crystal; space group; system; method; remark; result; experimental value
HfSnPtSe6; R3; -; HSE06+D3; -; volume per atom 25.2 Å3/atom; -
CsK2Cl3; P-3m1, trigonal; -; DFT (PBEsol); -; "c33 25.22 GPa; c44 13.35 GPa; Poisson's ratio (Hill) 0.282; polycrystalline longitudinal sound velocity 3.302 km/s; shear sound speed (polycrystalline) 1.819 km/s; Debye temperature from elastic constants 187.0 K"; -
ZnSe; P6_3mc, hexagonal; uniaxial strain ε = -2.4% along [11-20]; PET-MAD-S 1.6+D3(BJ) (machine-learned potential); -; volume per atom 22.1 Å3/atom; unstrained ZnSe (F-43m): volume 22.76 Å³/atom (diffraction)
C3H6N8; P-1, triclinic; -; r2SCAN+D3(BJ); -; volume per atom 8.3 Å3/atom; volume 8.57 Å³/atom (150 K, diffraction)
Sc4Ag2HgAl; R-3m, rhombohedral; -; r2SCAN meta-GGA; -; "ρ 6.380 g/cm^3; mean nearest-neighbor separation 2.915 Å; unit-cell edge length a 4.853 Å; lattice parameter c 23.85 Å; average nearest-neighbor distance at the 8-coordinate Hg site 2.972 Å"; -
FeCo2Ga3; P4/mmm, tetragonal; +1% isotropic strain within the (001) plane; MVS; -; computed energy band gap 0.00 eV; -
Zr3Pt2NiSi3; P3m1, trigonal; -; DFT (PBEsol); -; volume per atom 17.8 Å3/atom; -
ZnTe; P6_422, hexagonal; -; r2SCANh; -; computed direct gap E_g,dir 1.429 eV; ZnTe (zinc blende, F-43m): band gap 2.25 eV
SrCaMg4O6; C2/m; +0.5% biaxial strain in the (001) plane; DFT (PBEsol); -; volume per atom 11.9 Å3/atom; -
Ba4CoAu; C2/m, monoclinic; at the lattice parameters of Ba4PtAu; HSE06 hybrid DFT; -; DOS near E_F (about ±0.2 eV) 0.531 states/eV per atom; -
TaCo2Al5; I4/mmm; -; SCAN+rVV10; -; DOS near E_F (about ±0.2 eV) 0.164 states/eV per atom; -
Pb2Mg2SSe3; P4mm; +3% biaxial strain in the (110) plane; DFT-LDA; -; volume per atom 24.7 Å3/atom; -
PNO2Br6; C2/m, monoclinic; -; rev-vdW-DF2; -; "ρ 3.757 g/cm^3; mean nearest-neighbor separation 2.025 Å; unit-cell edge length a 11.15 Å; b-axis lattice constant 7.135 Å; lattice parameter c 6.246 Å; β (conventional cell) 98.12 °"; -
rock salt InP; Fm-3m, cubic; -; r2SCAN-L; -; volume per atom 20.9 Å3/atom; InP (F-43m): volume 25.41 Å³/atom (diffraction)
TlSrF3; Pm-3m, cubic; at the lattice parameters of TlYbF3; MS1; -; median of the optical transition energies 8.269 eV; -
beta′-TiNi2Al; -; -; HSE06 hybrid DFT; -; volume per atom 12.5 Å3/atom; -
V4MnMo3; P4/mmm, tetragonal; P4/mmm ordered phase, 33% dissimilar pairs; optB88-vdW; -; DOS near E_F (about ±0.4 eV) 0.713 states/eV per atom; -
PbZnTe2; R3m, rhombohedral; -; r2SCAN+D3(BJ); -; volume per atom 34.5 Å3/atom; -
WTa2; P-1, triclinic; -; r2SCAN meta-GGA; -; volume per atom 17.3 Å3/atom; -
RuPd3; Pm-3m, cubic; at the lattice parameters of FePd3; r2SCAN meta-GGA; -; "mean nearest-neighbor separation 2.732 Å; average nearest-neighbor distance at the 12-coordinate Ru site 2.732 Å"; -
LiHSe; Cc, monoclinic; -; DFT (PBEsol); -; "lowest photon energy hν with α ≥ 10 μm⁻¹ 4.349 eV; reflectivity R(λ = 589 nm) 13.35 %; 589 nm refractive index 2.152; extinction coefficient κ (λ = 589 nm) 0.000; 193 nm refractive index 2.482; extinction coefficient κ (λ = 193 nm) 1.867"; -
K2TaNbO6; Cm; +2% uniaxial strain along [001]; r2SCAN+D3(BJ)-ATM; doubtful; conduction-band effective mass 0.62 m_e; -
Ti2Ag; Cmmm, orthorhombic; -; DFT-LDA; -; magnetic moment 0.00 Bohr magnetons per atom; -
PdPt3Se8; R-3; +0.8% biaxial strain in the (0001) plane; r2SCAN meta-GGA; -; out-of-plane strain ε_⊥ for the (0001) orientation -0.928 %; -